DFT results

hexagonal vanadium monoselenide (P63/mmc), -2% biaxial strain in the (0001) plane
functional: PET-OMat-S (machine-learned potential)
remark: not the ground state
strain energy: 9.969 meV per atom
mean in-plane normal stress in the tension-positive convention: -4.262 GPa

SrMg6Al2 (P4/mmm), -0.75% biaxial strain in the (001) plane
functional: HSE
remark: doubtful
mean density of states in a window of roughly ±0.2 eV centred on E_F: 0.310 states/eV per atom

cubic intermetallic Ti3Sn (Pm-3m), +3.38% shear strain between [110] and [001]
functional: MS2
mean density of states in a window of roughly ±0.2 eV centred on E_F: 1.297 states/eV per atom
strain energy: 6.819 meV per atom
tangential stress: 3.342 GPa

In2S3 (R-3c), -0.5% uniaxial strain along [11-20]
functional: GGA-PBEsol
electron effective mass: 0.07 mₑ

orthorhombic intermetallic Ta2NiPt (Pmm2), at 2 GPa
functional: r²SCAN
mean density of states in a window of roughly ±0.2 eV centred on E_F: 0.929 states/eV per atom
⟨v_F⟩: 3.269 10⁵ m/s

tetragonal yttrium cobalt arsenide (Y2Co5As2) (P4/mmm), on the lattice of Y2Co5P2
functional: HSE
magnetic moment per atom: 0.6 Bohr magnetons per atom

InSe (C2/m), +2% uniaxial strain along [100], other dimensions held
functional: HSE06+D3
calculated direct band gap: 1.978 eV
strain energy: 3.523 meV per atom
uniaxial stress (tension positive): 2.002 GPa
expt.: unstrained InSe (rhombohedral, R3m): smallest direct gap = 1.35 eV

TaCoPd6 (P-6m2)
functional: GGA-PBEsol
volume: 14 Å3/atom

LaCo (P63/mmc)
functional: optB88-vdW
remark: doubtful
magnetic moment per atom: 0.2 Bohr magnetons per atom

LaCuO3 (Pm-3m)
functional: RPA@r2SCAN
E_f: -2.1 eV atom⁻¹

hexagonal intermetallic TiTaAl (P63/mmc)
functional: WC
bulk modulus B_0: 156 GPa

hexagonal intermetallic Y3Co2Zn4 (P-6)
functional: HSE
volume: 18 Å3/atom

orthorhombic intermetallic Ti2Cu3 (Cmcm), +4.5% shear strain between [001] and [100]
functional: PBEsol+DMFT
largest persistent d-electron local moment in the paramagnet: 0.421 μ_B
highest instantaneous on-site magnetic moment of the d electrons: 1.714 μ_B
quasiparticle mass enhancement 1/Z: 1.393

orthorhombic nickel trialuminide (Pmmm), +1.6% biaxial strain in the (001) plane
functional: GGA-PBEsol
remark: doubtful
strain energy: 1.714 meV per atom

tetragonal intermetallic Pt5Ni3 (I-4m2)
functional: rev-vdW-DF2
magnetic moment per atom: 0.3 Bohr magnetons per atom

tetragonal strontium copper bromide (SrCuBr4) (I4/mcm)
functional: GGA-PBEsol
mean density of states in a window of roughly ±0.4 eV centred on E_F: 0.368 states/eV per atom
spin polarisation near the Fermi level: -2.09 %
highest spin magnetic moment among all atomic sites: 0.201 μ_B

tetragonal intermetallic MoMnIr2 (P4/mmm)
functional: r²SCAN
remark: doubtful
E_f: -0.3 eV atom⁻¹

hexagonal WSSe (P-6m2), P-6m2 order with 7% unlike pairs
functional: r2SCAN+D3(BJ)
volume: 19 Å3/atom

tetragonal lead tantalum oxide (Pb2TaO4) (I4/mmm)
functional: HSE
mean density of states in a window of roughly ±0.2 eV centred on E_F: 0.357 states/eV per atom

monoclinic CaNiPt3S5O3 (Cm)
functional: GGA-PBEsol
remark: not the ground state
highest spin magnetic moment among all atomic sites: 0.000 μ_B

rhombohedral intermetallic Rh3Cu2 (R-3m)
functional: HSE
C33: 349.9 GPa
C44: 82.82 GPa
Poisson's ratio (Voigt–Reuss–Hill average): 0.287
speed of sound (longitudinal, polycrystalline): 5.605 km s⁻¹
polycrystalline shear wave velocity: 3.064 km s⁻¹
Debye temperature (elastic): 432.5 K

trigonal VPt2S2Se4 (P3m1), spins alternating (0001) planes
functional: r2SCAN+D3(BJ)
a: 3.592 Å
c: 16.09 Å
crystallographic density D_x: 7.584 g/cm³
nearest-neighbor distance averaged over all atoms: 2.469 Å

tetragonal K2NaGeOF5 (I4mm), +0.75% biaxial strain in the (110) plane
functional: GGA-PBEsol
orientationally averaged effective hole mass (harmonic average): 2.532 mₑ
strain energy: 0.125 meV per atom
mean in-plane normal stress in the tension-positive convention: 0.640 GPa

cubic perovskite SrFeO3 (Pm-3m), +2% biaxial strain in the (001) plane
functional: WC
mean density of states in a window of roughly ±0.2 eV centred on E_F: 0.216 states/eV per atom
spin polarisation near the Fermi level: -21.68 %
highest spin magnetic moment among all atomic sites: 2.930 μ_B
expt.: SrFeO3 (Pm-3m): ordered moment = 2.96 μB (for Fe, at 2 K, by neutron diffraction, on a single crystal)